First-principles data

BeCdGeO₄ [I4̄] by PBEsol → calculated Eg 2.47 eV
InSb [P42/mnm] by HSE06 → calculated Eg 0.32 eV [measured: InSb (sphalerite, F-43m): band gap = 0.18 eV (at Γ)]
Na2Sb2SeS3 [Pm] by GW (G0W0@r2SCAN) → calculated Eg 1.74 eV
Lu2SSe2 [C2/m], Immm order by DD-RSH-CAM → calculated Eg 2.07 eV
MoVTe₄ [P3̄m1], -1% isotropic strain within the (0001) plane by r2SCAN+rVV10 → calculated Eg 0.19 eV
Ge₂Mg₂SeTe₃ [P3m1] by MS-B86bl → calculated Eg 0.00 eV
Cd2Hg2Zn4SeS7 [Pm], +3% shear strain between [010] and [001] by M06-SX → calculated Eg 1.84 eV
CrTi₃C₂N₂ [P3m1] by HISS+SOC → calculated Eg 0.00 eV
C₄H₆O₂Te₂ [P1̄] by PBEsol → calculated Eg 1.04 eV
Ni₇LiCu₄ [Pmm2] by PBEsol → calculated Eg 0.00 eV
MgZnSn₂P₄O₁₆ [C2/m] by HSE06 → calculated Eg 4.79 eV
Pb₃CdS₂Se₂ [R3m], -2.25% equibiaxial strain in (112̄0), other strain components zero by HSE12s → calculated Eg 0.82 eV
Mg₂Pb₃GeSn₂Te₈ [C2/m] by HSE06 → calculated Eg 0.60 eV
scandium sesquiselenide [Fddd], -2% isotropic strain within the (001) plane by HSE06 → calculated Eg 1.25 eV [measured: unstrained Sc2Se3 (Fddd): band gap = 2.13 eV]
MgZr₂N [C2/m] by r2SCAN → calculated Eg 0.00 eV
CBr4 [I-42m] by HSE06+D3 → calculated Eg 4.28 eV
germanous oxide [Cmc2₁] by HSE06 → calculated Eg 2.73 eV
TaNb4N5 [R-3m], at 4.5 GPa by PBEsol → calculated Eg 0.00 eV
B₂Al₂NP₃ [P3m1], +1% axial strain along [112̄0] at fixed cross-section by r2SCAN-L → calculated Eg 0.00 eV
Mg3Y4Sn [R-3m] by r2SCAN → calculated Eg 0.00 eV
α2-trititanium aluminide, +1.8% shear deformation between [11̄00] and [0001] by PBEsol → calculated Eg 0.00 eV [measured: unstrained Ti3Al (P63/mmc): band gap = 0 eV (metallic, no gap)]
HfTi2W2N5 [R3m] by HSE06 → calculated Eg 0.00 eV
LaSc₃As₄Se₄ [Pm], +1.5% isotropic strain within the (010) plane by LDA → calculated Eg 0.00 eV
La₂Sb₂Te₃ [R3̄m] by HSE06 → calculated Eg 0.00 eV
CdTeMoO6 [P-421m], +3% uniaxial strain along [110] by HSE06 → calculated Eg 4.27 eV [measured: unstrained CdTeMoO6 (tetragonal, P-421m): band gap = 3.59 eV]
HfWMn₄ [F4̄3m], in the TiWMn₄ lattice by HSE06 → calculated Eg 0.00 eV
HfZrTiWS8 [P2/m] by HSE06 → calculated Eg 0.00 eV
V2Sn3Se10 [C2/m] by rVV10 → calculated Eg 0.00 eV
Cd₃Zn₂Te₅ [Cm] by HSE06 → calculated Eg 1.83 eV [measured: Zn0.40Cd0.60Te (alloy, F-43m): band gap = 1.84 eV (film, 4.5 K, exciton photoluminescence plus binding energy)]
zinc blende magnesium telluride by HSE06 → calculated Eg 3.25 eV [measured: band gap = 3.6 eV]
CaPd₅ [F4̄3m], in the SrPd₅ lattice by HSE06 → calculated Eg 0.00 eV
Ba₂Ga₃Al₄Ge [P4̄m2], +4.5% isotropic strain within the (001) plane by HSE06 → calculated Eg 0.00 eV